At the LDA level, 2H-MoTe2 in P63/mmc (at 1 GPa) shows a lowest optical-branch frequency at the BZ center (negative for an imaginary mode) of 33.89 cm^-1.

According to GGA-PBE, Sr2ZrNbO6 in P4/mmm (at 2 GPa) has a relative volume variation of -1.206 %.

At the PBE+D3 level, B5 In1 N4 P2 in Cm (remark: doubtful: it includes the strain energy of another functional's geometry) shows an enthalpy of formation of -0.22 eV per atom.

According to GGA-PBEsol, Au2 Ga1 Li4 Pb1 in R3m has an enthalpy of formation of -0.45 eV per atom.

According to r²SCAN, β-Zr (external pressure of 1 GPa) has an atomic volume of 22.7 Å^3/atom. In the lab, Zr (Im-3m) at ambient pressure shows a volume of 23.72 Å³/atom (diffraction).

At the GGA-PBE level, In8As5Sb3 in Pmm2 (Pmm2 order with 38% unlike pairs) shows a density of 5.355 g cm⁻³, an average nearest-neighbour interatomic distance of 2.729 Å, a unit-cell edge length a of 4.498 Å, a unit cell dimension b of 9.012 Å and a c of 12.69 Å.

At the PBE+D3(BJ) level, Mo1 Re1 Te8 W2 in Pm (under biaxial strain of -1.6% in the (001) plane) shows a unit-cell edge length a of 6.181 Å, a unit cell dimension b of 3.395 Å, a c of 13.92 Å, a density of 9.505 g cm⁻³, an average nearest-neighbour interatomic distance of 2.716 Å and a smallest first-neighbour distance of tungsten of 2.680 Å.

At the GGA-PBEsol level, C3 Ge4 Si1 in P3m1 shows a calculated band gap of 0.00 eV.

According to HSE06@PBE, cubic Cs3Sb (-2% uniaxial deformation along [110]) has a calculated direct band gap of 1.547 eV. Experiment gives unstrained Cs3Sb (alloy, Fd-3m) a band gap of 1.6 eV (300 K).

According to LDA, Cd1 Se1 Te1 Zn1 in P3m1 ((11-20) biaxial strain, ε∥ = +2.25%, ε⊥ = 0) has a directionally averaged hole effective mass (harmonic mean) of 0.153 m_e, an energy difference ΔE with respect to the unstrained lattice of 10.79 meV/atom and an average in-plane normal stress (+ tensile, − compressive) of 2.654 GPa.

At the SevenNet-0+D3(BJ) (machine-learned potential) level, Al1 Ga1 In2 N4 in I-4 (under biaxial strain of -1.5% in the (001) plane) shows an energy difference ΔE with respect to the unstrained lattice of 3.415 meV/atom and an average in-plane normal stress (+ tensile, − compressive) of -2.832 GPa.

At the GGA-PBE level, ordered Mg0.2Hg0.8Se in I-4m2 shows an enthalpy of formation of -0.41 eV per atom.

At the PBE+U level, Na2Re2NiO7 in Cmcm shows an enthalpy of formation of -1.73 eV per atom.

At the GGA-PBEsol level, ordered LiCl0.75Br0.25 in C2/m (under biaxial strain of +2.4% in the (010) plane) shows a unit-cell edge length a of 12.37 Å, a unit cell dimension b of 3.601 Å, a c of 6.472 Å, a density of 2.504 g cm⁻³, an average nearest-neighbour interatomic distance of 2.553 Å and a smallest first-neighbour distance of lithium of 2.519 Å.

According to SevenNet-0 (machine-learned potential), Hf1 N2 V1 W2 in P4mm has a bulk elastic modulus of 297 GPa.

According to GGA-PBE, ScCuOTe in Pmm2 (+2% biaxial strain in the (001) plane) has an atomic volume of 19.0 Å^3/atom.

According to vdW-DF-cx, WMo3S8 in Cm (+2% uniaxial strain along [010], other dimensions held) has an energy difference ΔE with respect to the unstrained lattice of 4.982 meV/atom and a tension-positive uniaxial stress of 4.454 GPa.

At the GGA-PBEsol level, Hf1 Li1 Zr2 in Pmm2 (-0.75% uniaxial deformation along [001]) shows an atomic volume of 20.9 Å^3/atom.

At the r²SCAN level, a sheet of PbO (remark: doubtful: two programs disagree under PBEsol) shows a VBM depth below vacuum of 5.06 eV.

According to GGA-PBEsol, Cd1 Co4 O8 Zn1 in F-43m has a directionally averaged hole effective mass (harmonic mean) of 3.775 m_e.

According to GGA-PBE, Ga2PSb in R3m (+0.5% biaxial strain in the (0001) plane) has a strain along the (0001) plane normal of -0.203 %.

According to PET-OMAD-S (machine-learned potential), Hf1 O6 Si1 Sn1 in P2 (ε = +3% along [010], all other strain components zero) has an energy difference ΔE with respect to the unstrained lattice of 5.704 meV/atom and a tension-positive uniaxial stress of 3.047 GPa.

According to AM05, Cs1 I6 Pt1 Rb1 in F-43m (under biaxial strain of -1.6% in the (111) plane) has a calculated direct band gap of 0.333 eV.

According to HSE06@PBE, ordered In0.5Ga1.5O3 in Cm has a calculated band gap of 3.58 eV. Measurements on In0.5Ga1.5O3 (alloy) find a band gap of 4.55 eV (PLD film).

According to PBE+D4, rock salt RbF in Fm-3m (under biaxial strain of -3% in the (110) plane) has an electron effective mass of 0.47 m_e.

At the PET-MAD-S 1.6 (machine-learned potential) level, C4 Ir4 Sr1 Y1 in F222 shows an atomic volume of 14.4 Å^3/atom.

At the GGA-PBE level, orthorhombic KNbO3 (initial space group Amm2) shows a calculated band gap of 2.00 eV.

According to LDA, L12 Ag3Au in Pm-3m has a bulk elastic modulus of 152 GPa.

According to GGA-PBEsol, ordered Sn0.5Si0.5C in P63mc has an electron effective mass of 0.35 m_e.

According to GGA-PBE, Ba1 Hf2 O6 Sr1 in P4/mmm (external pressure of 7.5 GPa) has a unit-cell edge length a of 4.120 Å, a c of 8.238 Å, a density of 8.051 g cm⁻³, an average nearest-neighbour interatomic distance of 2.221 Å, a smallest first-neighbour distance of oxygen of 2.034 Å and a maximum distance from O to its first-shell neighbors of 2.086 Å.

According to MACE-MPA-0 (machine-learned potential), Al1 N2 Y1 in P3m1 has an elastic stiffness constant C44 of 11.31 GPa, a Poisson's ratio (Voigt–Reuss–Hill average) of 0.409, a polycrystalline longitudinal sound velocity of 6.256 km/s, an isotropic aggregate VS of 2.450 km/s and an elastic Debye temperature θD of 339.9 K.

According to r²SCAN, ordered SnSe0.25Te0.75 in P4/mmm (in the unit cell of Ge4SeTe3) has a calculated band gap of 0.00 eV.